Computed values

OFR2 gives TiGaB (P-6m2) a density of states within about 0.2 eV of the Fermi level of 0.159 states/eV per atom and a mean Fermi velocity of 3.060 10⁵ m/s. LDA gives CoSe2 (Pnnm) (fixed CoTe2 cell) a density of states within about 0.2 eV of the Fermi level of 0.875 states/eV per atom, a spin polarisation near the Fermi level of -2.32 % and a largest spin moment on one atom of 0.457 μB. PBEsol gives Pd2Au (I4/mmm) a density of states within about 0.2 eV of the Fermi level of 1.319 states/eV per atom, a mean Fermi velocity of 3.035 10⁵ m/s, a Drude plasma energy (mean over directions) of 5.991 eV, a Drude plasma energy (in the basal plane) of 6.101 eV, a Drude plasma energy (along c) of 5.765 eV and a resistivity times mean free path, ρλ (mean over directions) of 7.156 10⁻¹⁶ Ω m². PBEsol gives VPd (P4/nmm) a density of states within about 0.2 eV of the Fermi level of 1.006 states/eV per atom, an elastic constant C11 of 208.6 GPa, an elastic constant C12 of 236.1 GPa, an elastic constant C13 of 185.3 GPa, an elastic constant C33 of 234.7 GPa and an elastic constant C44 of 84.85 GPa. rev-vdW-DF2 predicts that Ba2AgCuSb2 (P-6m2) (on the lattice of Ba2AgCuAs2) has a density of states within about 0.2 eV of the Fermi level of 0.151 states/eV per atom. WC gives YScPt (P4/nmm) a density of states within about 0.2 eV of the Fermi level of 1.688 states/eV per atom. OFR2 predicts that Ag3Sc2Au2Zn (P-4m2) has a density of states within about 0.2 eV of the Fermi level of 0.456 states/eV per atom. OFR2 predicts that Zr4CSb2P (P-3m1) has a density of states within about 0.2 eV of the Fermi level of 0.553 states/eV per atom. OFR2 predicts that InP3Sb4 (Cm) (on the lattice of InB3Sb4) has a density of states within about 0.2 eV of the Fermi level of 0.445 states/eV per atom. rVV10 gives FeCoS2 (P-4m2) (fixed MnCoS2 cell) a density of states within about 0.2 eV of the Fermi level of 0.520 states/eV per atom and a mean Fermi velocity of 3.237 10⁵ m/s. HSE06 predicts that PtSi (C2/m) has a density of states within about 0.2 eV of the Fermi level of 0.248 states/eV per atom and a mean Fermi velocity of 12.51 10⁵ m/s. LDA gives Mo2RuNi (Pmmm) a density of states within about 0.2 eV of the Fermi level of 0.947 states/eV per atom and a mean Fermi velocity of 3.535 10⁵ m/s. r2SCAN predicts that SrNbIr2Al (I-4m2) has a density of states within about 0.2 eV of the Fermi level of 0.912 states/eV per atom, a Drude plasma energy (mean over directions) of 3.190 eV, a Drude plasma energy (in the basal plane) of 3.251 eV, a Drude plasma energy (along c) of 3.063 eV, a resistivity times mean free path, ρλ (mean over directions) of 16.71 10⁻¹⁶ Ω m² and a resistivity times mean free path, ρλ (in the basal plane) of 16.40 10⁻¹⁶ Ω m². PBEsol gives BaRh2AsP (I4mm) a density of states within about 0.2 eV of the Fermi level of 0.619 states/eV per atom, a shear modulus (Hill average) of 48.65 GPa, a Young's modulus (Hill average) of 123.8 GPa, an elastic constant C11 of 174.1 GPa, an elastic constant C12 of 70.84 GPa and an elastic constant C13 of 60.27 GPa. BEEF-vdW predicts that CaAg2 (Imma) (biaxial ε∥ = -1.5%, (010) plane) has a density of states within about 0.2 eV of the Fermi level of 0.396 states/eV per atom, an energy relative to the unstrained cell of 3.512 meV/atom and a mean in-plane stress, positive in tension of -1.544 GPa. r2SCAN+rVV10 gives L12 Ni3Al (biaxial ε∥ = +1.6%, (001) plane) a density of states within about 0.2 eV of the Fermi level of 0.561 states/eV per atom, a mean Fermi velocity of 3.110 10⁵ m/s, a spin polarisation near the Fermi level of -62.16 %, a largest spin moment on one atom of 0.366 μB, an energy relative to the unstrained cell of 3.912 meV/atom and a mean in-plane stress, positive in tension of 3.429 GPa. As measured, unstrained Ni3Al (cubic Cu3Au type (L1_2), Pm-3m) has an ordered moment of 0.075 μB (for Ni, magnetisation).